1. VHg2 (space group I4/mmm): DFT (PBEsol) formation energy 0.3 eV per atom
2. PbGe3Se2Te2 (space group Cm): SG4 formation energy -0.2 eV per atom
3. LiCuIn2Te4 (space group I-42m): hybrid DFT (HSE06) formation energy -0.6 eV per atom
4. LaSc3GaN5 (space group R3m): PET-OMat-S (machine-learned potential) formation energy -1.3 eV per atom
5. YHf2Al6 (space group P6/mmm): DFT (r2SCAN) formation energy -0.4 eV per atom
6. RuW2C2N (space group Amm2): DFT (r2SCAN) formation energy 0.0 eV per atom
7. MgZnSe2 (space group R-3m): SevenNet-l3i5 (machine-learned potential) formation energy -0.8 eV per atom
8. Nb2ZnC (space group P6_3/mmc): MS0 (remark: doubtful: it includes the strain energy of another functional's geometry) formation energy -0.4 eV per atom
9. BaCa2S3 (space group Immm): DFT (LDA) formation energy -2.4 eV per atom
10. gallium phosphide (GaP) (space group P-6m2): DFT (LDA) formation energy 0.1 eV per atom; vs observed: GaP (F-43m): formation enthalpy -103.2 kJ/mol (298 K, tin solution calorimetry)
11. Mn2NiPt9 (space group P-3m1): optB86b-vdW (remark: doubtful: it includes the strain energy of another functional's geometry) formation energy -0.2 eV per atom
12. RbTaSe2 (space group P-6m2): optB88-vdW formation energy -1.0 eV per atom
13. LaCdAsO (space group P4/nmm): r2SCAN+rVV10 formation energy -2.0 eV per atom
14. Ca3MgC8 (space group Immm): PET-OMAD-S (machine-learned potential) formation energy 0.2 eV per atom
15. AgBTeSe (space group I2_12_12_1): SevenNet-l3i5 (machine-learned potential) formation energy 0.0 eV per atom
16. In2B2N3As (space group Pmm2): DFT (r2SCAN) formation energy 0.0 eV per atom